First-principles data

Within DFT-PBE, LaIrB (P2_1/c) is found to have a volume per atom of 19.4 A^3/atom.
Experiment gives Tl2MoO4 (P-3m1) a volume of 19.68 Å³/atom (350 K, diffraction). Within r2SCAN+rVV10, glaserite-type Tl2MoO4 is found to have a volume per atom of 19.0 A^3/atom.
Cs2Cd6As5 (R-3m) was studied in DFT-r2SCAN, where its volume per atom equals 29.3 A^3/atom.
Within r2SCAN+rVV10, Ra4PtSe3 (P4/mmm) is found to have a volume per atom of 38.1 A^3/atom.
In experiments on MgCd(CO3)2 (R-3), the volume is 10.30 Å³/atom (diffraction). Within DFT-r2SCAN, cadmium dolomite (MgCd(CO3)2) is found to have a volume per atom of 10.3 A^3/atom.
Within DFT-PBE, Rb2GeAs2 (Ibam) is found to have a volume per atom of 34.9 A^3/atom.
Within r2SCAN+rVV10, Cs2TlBeI5 (I4/mcm) is found to have a volume per atom of 42.1 A^3/atom.
YbCdPb (P-62m) was studied in DFT-r2SCAN, where its volume per atom equals 27.1 A^3/atom.
Within DFT-r2SCAN, LiAu2 (Fd-3m) is found to have a volume per atom of 19.2 A^3/atom.
Within DFT-r2SCAN, Hf2ZnH2 (I4/mmm) is found to have a volume per atom of 12.3 A^3/atom.
As measured, PdGe (Pnma) has a volume of 15.75 Å³/atom (diffraction). Within DFT-PBEsol, PdGe (Pm-3m) is found to have a volume per atom of 15.2 A^3/atom.
Within DFT-r2SCAN, PbDy2Si2S8 (C2/c) is found to have a volume per atom of 22.8 A^3/atom.
Within DFT-r2SCAN, Li2BiSb (P4/mmm) is found to have a volume per atom of 22.8 A^3/atom.
PbGe2 (I4_1/amd) was studied in DFT-r2SCAN, where its volume per atom equals 28.8 A^3/atom.
Measurements on PbI2 (R-3m) find a volume of 41.84 Å³/atom (diffraction). Within r2SCAN+rVV10, PbI2 (Pbcn) is found to have a volume per atom of 44.0 A^3/atom.
In the lab, Hg2SnSe4 (I-4) shows a volume of 27.55 Å³/atom (diffraction). Hg2SnSe4 (I-42m) was studied in DFT-HSE06, where its volume per atom equals 30.3 A^3/atom.
Within DFT-HSE06, LiZn2InS4 (I-42m) is found to have a volume per atom of 21.2 A^3/atom.
Within DFT-r2SCAN, RaTaO3 (Pm-3m) is found to have a volume per atom of 14.1 A^3/atom.
Within DFT-r2SCAN, PtCuAl4 (P4/mmm) is found to have a volume per atom of 16.5 A^3/atom.
Within DFT-r2SCAN, Y3Sc6Tl2PbC3 (P-3m1) is found to have a volume per atom of 20.4 A^3/atom.
Within rev-vdW-DF2, KInI2 (P4/mmm) is found to have a volume per atom of 37.3 A^3/atom.
Within r2SCAN+rVV10, K3InP2 (Ibam) is found to have a volume per atom of 30.8 A^3/atom.
NOClF4 (Cm) was studied in r2SCAN+D4, where its volume per atom equals 14.8 A^3/atom.
Within DFT-r2SCAN, ScSbS3 (Pnma) is found to have a volume per atom of 22.2 A^3/atom.
Ca3Y6Cu5Si5 (Amm2) was studied in DFT-r2SCAN, where its volume per atom equals 22.0 A^3/atom.
Within r2SCAN+rVV10, InGe2As3Te (Cm) is found to have a volume per atom of 26.5 A^3/atom.
Within DFT-r2SCAN, YScSn6 (Fm-3m) is found to have a volume per atom of 25.2 A^3/atom.
Within DFT-r2SCAN, Co2GeO6 (C2/m) is found to have a volume per atom of 9.4 A^3/atom.
RbTaF6 (R-3) was studied in DFT-r2SCAN, where its volume per atom equals 16.3 A^3/atom.
Sr3Ag2Te2 (R-3m) was studied in DFT-PBE, where its volume per atom equals 33.6 A^3/atom.
LiS4Cl (C2) was studied in r2SCAN+rVV10, where its volume per atom equals 26.6 A^3/atom.
Ag2HgGeF8 (P2/m) was studied in r2SCAN+D4, where its volume per atom equals 15.1 A^3/atom.